Simulation summary

Formula  Space group  System  Functional  Result  experiment
Cd1 Cu2 Sn1 Te4  I-42m, No. 121  -  r2SCAN+rVV10  V/N 29.8 A^3/atom  -
Mg2 Sb3 Zr3  P6_3/mcm, No. 193  -  r2SCAN+rVV10  V/N 21.9 A^3/atom  -
Br12 Pr7 S1  R-3, No. 148  -  r2SCAN+rVV10  density 5.10 g/cm3; energy above the convex hull of competing phases 2 meV/atom; N(EF) 0.09 per eV per atom  -
Ca2 O12 Re2 Tl1 V1  C2/c, No. 15  -  r²SCAN  net spin moment 0.00 μB per atom  -
Al1 In7 S8  Pm, No. 6  (001)-oriented surface  r2SCAN+rVV10  specific surface energy 0.79 J m-2  -
Ac3 Sb1 Te3  P2_13, No. 198  -  HSE06  calculated minimum vertical gap between the valence and conduction bands 1.37 eV  -
Lu6WO12  R-3  -  r²SCAN  density 9.76 g/cm3; energy above the convex hull of competing phases -10 meV/atom; cohesive energy of the solid 7.18 eV atom⁻¹  -
La2 Sb2 Se1 Sn1 Te2  P4/nmm, No. 129  -  r2SCAN+rVV10  V/N 30.0 A^3/atom  -
CrMn  Pm-3m  -  r²SCAN  V/N 14.1 A^3/atom  -
tetragonal TlInSe2  I4/mcm, No. 140  -  r2SCAN+rVV10  V/N 27.9 A^3/atom  volume 27.90 Å³/atom (diffraction)
Cs2 Cu2 S4 Sn1  Fddd, No. 70  -  r2SCAN+rVV10  V/N 30.3 A^3/atom  -
LiHCO3  P2_1/c, No. 14  -  HSE06  calculated VBM–CBM gap 7.84 eV  -
Ga3 Ge6 Hf6 Si1 Te2  I-4m2, No. 119  -  r2SCAN+rVV10  V/N 18.5 A^3/atom  -
Cr1 La1 Si2  Cmcm, No. 63  (150)-oriented surface  r²SCAN  vacuum work function 3.66 eV  -
NiAs-type ZrTe  P63/mmc  -  r2SCAN+rVV10  density 7.62 g/cm3; cohesive energy of the solid 5.24 eV atom⁻¹; N(EF) 0.356 per eV per atom  -
Cu1 Li1 Mg1 S4 Sn1  I-4, No. 82  nickel substitutional on copper (Ni_Cu)  the study of a defect (r2SCAN, along one configuration coordinate)  room-temperature spectral width of the acceptor emission 0.27 eV; defect electron-phonon coupling strength (Huang-Rhys S) 7.6  -
Al4 Ga2 Mn1 Ta1  P4/mmm, No. 123  -  r²SCAN  B0 122 GPa  -
Be1 Cu2 S2 Se2 Si1  Pc, No. 7  -  derived from a search for surface states (r2SCAN)  surface-to-bulk band gap ratio (semilocal DFT) 97 %  -
chalcopyrite CdSiAs2  -  -  r²SCAN  Eb (hydrogenic donor) 5.6 meV; effective Bohr radius of a hydrogenic donor 92.3 Å; static relative permittivity εr screening a point charge 13.9  -
PbFCl-type CaHCl  P4/nmm, No. 129  -  r²SCAN  V/N 16.7 A^3/atom  volume 16.96 Å³/atom (diffraction)
Cd2 O4 Si1  R-3, No. 148  -  r2SCAN+rVV10  density 5.49 g/cm3; energy above the convex hull of competing phases 76 meV/atom; cohesive energy of the solid 4.74 eV atom⁻¹  -
Hf1 Si1 Te1  P4/nmm, No. 129  -  r2SCAN+D4  ΔEf -0.81 eV atom⁻¹  -
Ge1 Lu7 Nb7 O32 W1  P2, No. 3  -  r²SCAN  calculated VBM–CBM gap 2.18 eV  -
As1 K1 Mg1  P4/nmm, No. 129  -  optB86b-vdW  density 2.89 g/cm3; energy above the convex hull of competing phases -118 meV/atom  -